First-principles data

compound	symmetry	system	functional	remark	ΔEf [eV per atom]	expt.
Sc2GaAl2N5	Imm2	-	PET-OMat-S (machine-learned potential)	-	-1.3	-
cochromite (CoCr2O4)	-	-	DFT-PBE	not the ground state	-1.6	formation enthalpy = -1430 kJ/mol, or -2.12 eV/atom (298 K, thermochemical tables)
AlN2Sc	P3m1	-	DFT-PBE	-	-1.4	-
ClOTi	Pmmn	2D sheet, layer number N = 1	rVV10	-	-2.5	-
Sn3GeO4	P21	-	DFT (LDA)	doubtful: it includes the strain energy of another functional's geometry	-1.4	-
GeSiTi2	P-6m2	-	DFT-PBEsol	-	-0.4	-
S3Sn2Te	R-3m	-	SCAN	doubtful: it includes the strain energy of another functional's geometry	-0.3	-
GeO4Ti	P-421m	-	DFT-PBE	-	-2.3	-
FeMo2Ni2	C2/m	-	PET-OMat-S (machine-learned potential)	not the ground state	0.0	-
NbS4W	Cm	-	DFT (LDA)	doubtful: it includes the strain energy of another functional's geometry	-1.1	-
Ge2MoSi4W2	C2/m	-	DFT-PBEsol	-	-0.4	-
NbO8TaY2	C2	-	MACE-MPA-0+D3(BJ) (machine-learned potential)	-	-3.4	-
S5SeSn4Te2	Cm	-	DFT-PBEsol	-	-0.3	-
SrZrO3	Pnma	-	SevenNet-l3i5 (machine-learned potential)	-	-3.2	formation enthalpy = -422.6 kcal/mol (298 K)
Bi3SbS2Te4	Cm	-	PET-OMat-S (machine-learned potential)	doubtful: it relaxed to a cell whose proportions differ from the given one's by over 8%	-0.2	-
GeMg2O8SiZn2	Cm	-	MACE-MPA-0 (machine-learned potential)	-	-2.2	-
Al2Ge2SrZr	Imm2	-	DFT-PBE	-	-0.3	-
Bi4S3Te3	Cm	-	r²SCAN+rVV10	doubtful: it includes the strain energy of another functional's geometry	-0.3	-
VSnS4	C2/m	-	DFT (LDA)	doubtful: it includes the strain energy of another functional's geometry	-0.6	-
Li2O4Se	Cmcm	-	DFT-PBE	doubtful: it includes the strain energy of another functional's geometry	-1.4	Li2O4Se (R-3): formation enthalpy = -1127.7 kJ/mol (single crystal, 298.15 K, solution calorimetry)
Mg2TiSn3O10	Cm	-	DFT-PBE	doubtful: it includes the strain energy of another functional's geometry	-2.0	-
Si2Sn	C2/m	-	DFT-PBE	-	0.1	-
C2GePb3	P3m1	-	PET-MAD-S 1.6 (machine-learned potential)	-	1.1	-
AsBiCl8Tl2	Immm	-	DFT (LDA)	doubtful: it includes the strain energy of another functional's geometry	-1.0	-